compound	symmetry	case	method	remark	result	experimental value
SnSi$_{2}$	No. 10	-	PBE0	-	computed largest energy gap near the Fermi level 1.117 eV; computed energy gap between occupied and unoccupied states 1.117 eV	-
Mg$_{3}$Ga$_{2}$GeO$_{8}$	No. 8	-	optPBE-vdW	-	computed largest energy gap near the Fermi level 2.407 eV; computed energy gap between occupied and unoccupied states 2.407 eV	-
Sc$_{5}$InN$_{6}$	No. 47	neutral N vacancy (VN) (site 2 of 4), 24-atom cell	r2SCAN meta-GGA	-	computed largest energy gap near the Fermi level 0.448 eV; computed energy gap between occupied and unoccupied states 0.000 eV	-
LuVO$_{4}$ (lutetium orthovanadate)	No. 15	vanadium-site Fe ($\mathrm{Fe_{V}}$), 1 in 4	r2SCAN meta-GGA	-	computed largest energy gap near the Fermi level 0.844 eV; computed energy gap between occupied and unoccupied states 0.844 eV	undoped LuVO4 (I41/amd): band gap = 3.79 eV (normal-incidence reflectance maximum)
GeSi$_{5}$	No. 9	Si-site P (PSi) (site 3 of 5), 1 in 60	HSE06 hybrid DFT	doubtful: the cells may differ in a second way, such as a distortion that only some of them made, so their differences needn't come from the stated change	computed largest energy gap near the Fermi level 1.051 eV	-
Hf$_{2}$ZrSn$_{2}$Se$_{10}$	No. 164	neutral Zr-on-Sn antisite (ZrSn), 45-atom cell	HSE06+D3(BJ)	-	computed largest energy gap near the Fermi level 0.715 eV; computed energy gap between occupied and unoccupied states 0.715 eV	-
TaNbO$_{5}$	No. 5	-	PBEsol+SOC	-	computed largest energy gap near the Fermi level 2.768 eV; computed energy gap between occupied and unoccupied states 2.768 eV	-
Bi$_{2}$Si$_{3}$O$_{9}$	No. 176	Bi-site Gd (GdBi), 1 in 4	SCAN0	-	computed largest energy gap near the Fermi level 5.965 eV; computed energy gap between occupied and unoccupied states 5.965 eV; total spin magnetic moment of the cell 7 μB; maximum spin magnetic moment on a single atom 6.861 μB	-